RbTl2NbSe4 (space group I-42m)
functional: r²SCAN
remark: doubtful
electron effective mass m*: 1.08 m0

SnLa2CaN (space group No. 123)
functional: revTPSS
remark: doubtful: it includes the strain energy of another functional's geometry
formation energy from the elements: -1.0 eV atom⁻¹

Ca3Al2Se6 (space group R3)
functional: GGA-PBEsol
ε(0): 10

LuN (space group F-43m)
functional: MS2
computed minimum direct band gap: 2.390 eV
measured: LuN (Fm-3m): smallest direct gap 1.6 eV (optical interband edge)

Zn2Ba2O2SeTe (space group No. 156)
functional: SOGGA
computed VBM–CBM gap: 0.9 eV

Sn2Ge2Se3Te (space group No. 6)
functional: DD-RSH-CAM
computed minimum direct band gap: 0.940 eV

ZnCd2Mg3Te6 (space group No. 115)
functional: GGA-PBEsol
volume per atom: 33 Å³/atom

SnAgPd2 (space group No. 123)
functional: OFR2
density of electronic states g(E) within roughly 0.2 eV on either side of the Fermi level: 0.440 states/eV per atom

CdAgLaSb2 (space group No. 156)
functional: r²SCAN
remark: without LO-TO splitting
top zone-centre optical mode: 143 cm^-1

InSc5N6 (space group No. 164)
functional: r²SCAN
hole effective mass (harmonic mean over directions): 0.396 m0
arithmetic mean of the Voigt and Reuss shear moduli: 146.8 GPa
E_VRH: 356.6 GPa
elastic stiffness constant C11: 425.4 GPa
elastic stiffness constant C12: 107.5 GPa

La3Si2N3O4 (space group I-4m2)
functional: r²SCAN
electron effective mass m*: 0.51 m0

ordered SnSe0.25S0.75 (space group No. 8)
functional: r²SCAN
maximum zone-centre vibrational frequency of the computational cell: 289.8 cm^-1
E_mix (ref. SnS and SnSe, both I4/m): 3.223 meV/atom

AlGa5N2P4 (space group No. 156), -0.8% biaxial strain in the (11-20) plane
functional: GGA-PBEsol
strain energy per atom: 1.308 meV/atom
average in-plane stress (tensile positive): -1.625 GPa

ordered K0.5Li0.5F (space group No. 12)
functional: HSEsol
remark: doubtful: it includes the strain energy of another functional's geometry
E_mix (ref. KF and LiF, both Fm-3m): 97.77 meV/atom

V5RhGa2 (space group P-4m2)
functional: r²SCAN+SOC
computed VBM–CBM gap: 0.0 eV

PbSi2CGe2 (space group No. 156)
functional: r²SCAN
remark: without LO-TO splitting
top zone-centre optical mode: 736 cm^-1

MgYAu2Hg2 (space group P-3m1), on the lattice of MgYAu2Zn2
functional: AM05
computed VBM–CBM gap: 0.0 eV

MgNa2Ba (space group No. 225)
functional: vdW-DF3-opt2
volume per atom: 37 Å³/atom

Ga2B4As3Sb3 (space group P3m1)
functional: CAM-B3LYP+SOC
computed VBM–CBM gap: 3.5 eV

TePI (space group P3m1)
functional: rVV10
computed VBM–CBM gap: 0.7 eV

zirconium monotelluride (space group No. 187), +0.75% uniaxial strain along [11-20]
functional: CHGNet 0.3.0 (machine-learned potential)
remark: doubtful: it relaxed to a cell whose proportions differ from the given one's by over 8%
lowest ω_opt(Γ) (< 0 if imaginary): 114.2 cm^-1

Ru2SrO6 (space group No. 162), -0.8% biaxial strain in the (10-10) plane
functional: PET-MAD-S 1.6 (machine-learned potential)
remark: without LO-TO splitting
top zone-centre optical mode: 651 cm^-1
measured: unstrained Ru2SrO6 (layered hexagonal, Ru honeycomb, P-31m): highest zone-centre phonon 632.5 cm⁻¹ (powder, 300 K, polarized Raman)

zinc-blende gallium(III) nitride (space group No. 216), +2.4% shear strain between [110] and [001]
functional: Stillinger-Weber (force field)
strain energy per atom: 2.534 meV/atom
σ_shear: 2.942 GPa

Al3GaSb3As (space group No. 6)
functional: LDA
incompressibility: 60 GPa